First-principles data

Calculations on zinc cyanamide (C2/m, No. 12) with PBEsol yield a mean electronic relative permittivity of 5.023 and a long-wavelength refractive index (mean over directions) of 2.241.
Calculations on SnO2 (Cc) with PBEsol yield a mean electronic relative permittivity of 3.036 and a long-wavelength refractive index (mean over directions) of 1.742. When SnO2 (P42/mnm) is measured, the electronic permittivity is 4.05 (average over crystal directions). When SnO2 (tetragonal, P42/mnm) is measured, the refractive index is 1.997 (293 K).
With r2SCAN+D3(BJ)-ATM, we obtain for ZnSr$_2$O$_2$Br$_2$ (C2/m, No. 12) a mean electronic relative permittivity of 3.500 and a long-wavelength refractive index (mean over directions) of 1.871.
With PBEsol, we obtain for ordered ZnSe$_{0.5}$Te$_{0.5}$ (Pmc2$_1$, No. 26) (remark: doubtful) a mean electronic relative permittivity of 8.130, a mean lattice thermal conductivity at 300 K of 10.25 W/(m K), a mean lattice thermal conductivity at 300 K with a single isotope of each element of 10.63 W/(m K) and a long-wavelength refractive index (mean over directions) of 2.851.
Calculations on Al$_3$CuAs$_2$S$_2$ (P$\bar{4}$m2, No. 115) with PBEsol (remark: doubtful) yield a mean electronic relative permittivity of 8.229 and a long-wavelength refractive index (mean over directions) of 2.869.
With PBEsol, we obtain for ordered Mg$_{0.5}$Cd$_{0.5}$HfO$_3$ (Amm2, No. 38) a mean electronic relative permittivity of 4.807 and a long-wavelength refractive index (mean over directions) of 2.192.
Calculations on ordered Zn$_{0.8}$Cd$_{0.2}$S$_{0.6}$Te$_{0.4}$ (P1, No. 1) with PBEsol (remark: doubtful) yield a mean electronic relative permittivity of 7.548 and a long-wavelength refractive index (mean over directions) of 2.747.
Calculations on BeCa$_2$N$_2$ (I4/mmm, No. 139) (using the Sr$_2$BeN$_2$ cell parameters) with r2SCAN (remark: doubtful) yield a mean electronic relative permittivity of 5.056 and a long-wavelength refractive index (mean over directions) of 2.249.
Calculations on ordered Al$_2$S$_2$Te$_{0.5}$Se$_{0.5}$ (Imm2, No. 44) with SOGGA yield a mean electronic relative permittivity of 5.217 and a long-wavelength refractive index (mean over directions) of 2.284.
Calculations on ordered BeMgSe$_{1.5}$S$_{0.5}$ (Cm, No. 8) with AK13 yield a mean electronic relative permittivity of 4.281 and a long-wavelength refractive index (mean over directions) of 2.069.
Calculations on Hg$_2$AgI$_5$ (P1, No. 1) with r2SCAN+D3(BJ)-ATM yield a mean electronic relative permittivity of 4.731 and a long-wavelength refractive index (mean over directions) of 2.175.
With PBEsol, we obtain for Al$_2$Ga$_4$AsP$_5$ (Cm, No. 8) a mean electronic relative permittivity of 10.01 and a long-wavelength refractive index (mean over directions) of 3.163.
Calculations on RbCsTe (P4$_2$/mmc, No. 131) with LDA yield a mean electronic relative permittivity of 3.626, a long-wavelength refractive index (mean over directions) of 1.904, a birefringence (extraordinary less ordinary index) of 0.000 and a lowest optical phonon at the zone centre (negative if imaginary) of 40.83 cm⁻¹.
With PBEsol, we obtain for AgAsN2 (I-42d) (remark: doubtful) a mean electronic relative permittivity of 8.409 and a long-wavelength refractive index (mean over directions) of 2.900.
With PBEsol, we obtain for ordered Cs$_{0.5}$Rb$_{0.5}$KAuSb (Pm, No. 6) (-0.5% (001) biaxial strain) (remark: doubtful) a mean electronic relative permittivity of 7.710 and a long-wavelength refractive index (mean over directions) of 2.777.
With PBEsol, we obtain for scandium(III) selenide (P2$_1$/m, No. 11) (remark: doubtful) a mean electronic relative permittivity of 9.625, a mean lattice thermal conductivity at 300 K of 3.561 W/(m K), a mean lattice thermal conductivity at 300 K with a single isotope of each element of 3.608 W/(m K) and a long-wavelength refractive index (mean over directions) of 3.102.
Calculations on ordered Cs$_{0.25}$Rb$_{0.75}$O (C2, No. 5) with r2SCAN yield a mean electronic relative permittivity of 2.727 and a long-wavelength refractive index (mean over directions) of 1.651.
With AK13, we obtain for ZrTi2O6 (Cm) a mean electronic relative permittivity of 5.462 and a long-wavelength refractive index (mean over directions) of 2.337.
With PBEsol, we obtain for ZnSnPb$_2$Te$_4$ (Pm, No. 6) (remark: doubtful) a mean electronic relative permittivity of 13.98 and a long-wavelength refractive index (mean over directions) of 3.739.
With r2SCAN+D3(BJ)-ATM, we obtain for AuRbSeS$_2$ (C2/c, No. 15) a mean electronic relative permittivity of 5.043 and a long-wavelength refractive index (mean over directions) of 2.246.
With r2SCAN, we obtain for PdCs$_2$Te$_2$ (Immm, No. 71) (remark: doubtful) a mean electronic relative permittivity of 6.480 and a long-wavelength refractive index (mean over directions) of 2.546.
Calculations on Ca$_2$SiSe$_2$S$_2$ (Cc, No. 9) with r2SCAN yield a mean electronic relative permittivity of 4.994 and a long-wavelength refractive index (mean over directions) of 2.235.
Calculations on Ag$_2$SiS$_3$ (Cc, No. 9) with r2SCAN+D3(BJ)-ATM yield a mean electronic relative permittivity of 6.228 and a long-wavelength refractive index (mean over directions) of 2.496.
Calculations on LuSbO$_3$ (R3m, No. 160) with GAM yield a mean electronic relative permittivity of 3.904, a long-wavelength refractive index (mean over directions) of 1.976 and a birefringence (extraordinary less ordinary index) of -0.070.
Calculations on Ba2Cd2O2SeTe (P3m1) (on the lattice of Ba2Zn2O2SeTe) with PBEsol (remark: doubtful) yield a mean electronic relative permittivity of 6.092 and a long-wavelength refractive index (mean over directions) of 2.468.
Calculations on CdBe$_3$Se$_2$Te$_2$ (Fmm2, No. 42) with r2SCAN yield a mean electronic relative permittivity of 6.582 and a long-wavelength refractive index (mean over directions) of 2.566.
With PBEsol, we obtain for Li4Si2SeS5 (P1) a mean electronic relative permittivity of 4.582 and a long-wavelength refractive index (mean over directions) of 2.141.
With PBEsol, we obtain for ordered Cd$_{0.8}$Mg$_{0.2}$S$_{0.8}$Se$_{0.2}$ (R3m, No. 160) (+2.4% (11$\bar{2}$0) biaxial strain) (remark: doubtful) a mean electronic relative permittivity of 6.251 and a long-wavelength refractive index (mean over directions) of 2.500.
Calculations on BiCa$_4$Te$_2$Cl (I4/mmm, No. 139) with BLYP (remark: doubtful) yield a mean electronic relative permittivity of 6.944 and a long-wavelength refractive index (mean over directions) of 2.635.
Calculations on ScAl$_3$O$_6$ (R$\bar{3}$, No. 148) with r2SCAN yield a mean electronic relative permittivity of 3.503, a long-wavelength refractive index (mean over directions) of 1.872 and a birefringence (extraordinary less ordinary index) of -0.021.
With PBEsol, we obtain for In5GaP6 (C222) (remark: doubtful) a mean electronic relative permittivity of 11.42, a mean lattice thermal conductivity at 300 K of 35.52 W/(m K), a mean lattice thermal conductivity at 300 K with a single isotope of each element of 35.91 W/(m K) and a long-wavelength refractive index (mean over directions) of 3.379.
With LDA, we obtain for PbCaSO$_6$ (P312, No. 149) a mean electronic relative permittivity of 4.328, a long-wavelength refractive index (mean over directions) of 2.080 and a birefringence (extraordinary less ordinary index) of -0.390.